Simulation summary

| formula | symmetry | system | theory | remark | result | experiment |
|---|---|---|---|---|---|---|
| Co3Zn2 | P3m1 | - | LDA (VWN) | - | density of states within about 0.4 eV of the Fermi level 0.907 states/eV per atom; spin polarisation near the Fermi level -35.77 %; largest spin moment on one atom 1.513 μB | - |
| zirconium silicate | F-43m | neutral missing O atom (VO), 24-atom cell | GGA-PBE | - | largest shift of a host atom 0.305 Å | - |
| alpha-PbO2-type titanium dioxide | - | Ti-site Nb (NbTi), 12.5% Nb | GGA-PBE | - | net spin moment of the cell 0.984 μB; largest spin moment on one atom 0.186 μB | - |
| In3GaAs2Sb2 | P-4m2 | neutral missing In atom (VIn) (next to 4 As), 32-atom cell, from the pure elements | MACE-MPA-0 (machine-learned potential) | - | formation energy 2.00 eV | - |
| Bi3GaO6 | R3 | - | SevenNet-0 (machine-learned potential) | - | volume 14.9 Å³ per atom | - |
| In6Te2Se3S | Cm | sheet, 1 layer | PET-OMAD-S+D3(BJ) (machine-learned potential) | - | formation energy -0.26 eV per atom | - |
| wurtzite aluminum phosphide | P63mc | (10-10) slab, 13.4 Å film | GGA-PBEsol | - | mean distance to the nearest neighbour 2.333 Å; distance between the film's outermost nuclei 11.56 Å; shortest distance between two atoms 2.254 Å | - |
| HfTi3N4 | Cmmm | - | SevenNet-0 (machine-learned potential) | - | formation energy -1.80 eV per atom | - |
| PbSi5C6 | P3m1 | neutral Si-on-C antisite (site 1 of 6), 36-atom cell, from the pure elements | r²SCAN | doubtful: it includes the strain energy of another functional's geometry | formation energy 3.36 eV | - |
| Y2ScInN4 | C2/m | neutral missing In atom (VIn), 32-atom cell, from the pure elements | GGA-PBEsol | - | formation energy 5.21 eV | - |
| WSeTe | P63mc | - | r2SCAN+rVV10 | doubtful: it includes the strain energy of another functional's geometry | formation energy -0.30 eV per atom | - |
| CuIn4 | Ccce | - | GGA-PBEsol | - | density of states within about 0.2 eV of the Fermi level 0.354 states/eV per atom | - |
| WC-type MoN | P-6m2 | (11-20) surface, 8.5 Å film | r²SCAN | doubtful: it includes the strain energy of another functional's geometry | surface energy 2.04 J/m² | - |
| Ga2Te5 | I4/m | - | GGA-PBEsol | - | calculated band gap 0.75 eV | Ga2Te5 (I4/m): smallest direct gap = 1.36 eV (film, optical absorption corrected for scattering) |
| CrVP2 | Imm2 | (010) slab, 9.4 Å film | LDA (VWN) | doubtful | density of states within about 0.2 eV of the Fermi level 0.835 states/eV per atom | - |
| CdSb2 | Pna21 | (100) slab, 11.3 Å film | PBE+D3(BJ) | - | electron affinity 3.45 eV | - |
| NiFe | Pmma | (001) slab, 8.6 Å film | GGA-PBEsol | - | magnetic moment 1.66 μB per atom | - |
| CdTeMoO6 | P-421m | Cd-site Al (AlCd), 1 in 4 | PBE+D3(BJ) | doubtful | substitution energy -2.33 eV | - |
| K2BiSbF12 | Cmmm | - | GGA-PBEsol | - | volume 17.3 Å³ per atom | - |
| SnGeSe2 | P21/m | sheet, 4 layers | HSE06@PBE | - | electron affinity 3.89 eV | - |
| Al2TeSe | - | Se-site Bi (BiSe) in a sheet, 1 in 12 | DFT-LDA | doubtful | electron affinity 5.17 eV | - |
| iron monoantimonide | P63/mmc | (10-10) slab, 13.7 Å film | CHGNet 0.3.0 (machine-learned potential) | - | surface energy 0.55 J/m² | - |
| HfSTe | - | atomically thin sheet | GGA-PBE | - | lattice constant a 3.799 Å; height between the outermost atoms 3.196 Å | - |
| CdSbSe3 | C2/m | atomically thin sheet, 1 layer | PBE+D4 | - | calculated smallest direct gap 0.911 eV | - |
| CaPd2As2 | I4/mmm | - | GGA-PBEsol | - | density of states within about 0.2 eV of the Fermi level 0.367 states/eV per atom | - |
| Pb5SSe2Te2 | R3m | (11-20) slab, 6.6 Å film | vdW-DF-C09 | doubtful: it includes the strain energy of another functional's geometry | surface energy 0.67 J/m² | - |
| VMoN2 | P3m1 | - | PET-OMat-S (machine-learned potential) | - | elastic constant C44 234.6 GPa; Poisson's ratio (Hill average) 0.226 | - |
| BaPbTi2O6 | I4mm | - | GGA-PBEsol | - | highest zone-centre vibration of the computed cell 789.1 cm⁻¹ | - |
| wakefieldite (yttrium orthovanadate) | - | (110) slab, 7.5 Å film | WC | - | electron affinity 4.59 eV | - |
| Y5Sc3In4N12 | I-4m2 | - | GGA-PBEsol | - | formation energy -1.17 eV per atom | - |
| Pb4SnSe5 | R-3m | (11-20) slab, 8.6 Å film | GGA-PBEsol | - | ionization energy 4.54 eV | - |
| vacancy-ordered double perovskite Cs2SnBr6 | Fm-3m | (111) surface, 6.2 Å film | MACE-MPA-0 (machine-learned potential) | - | surface energy 0.06 J/m² | - |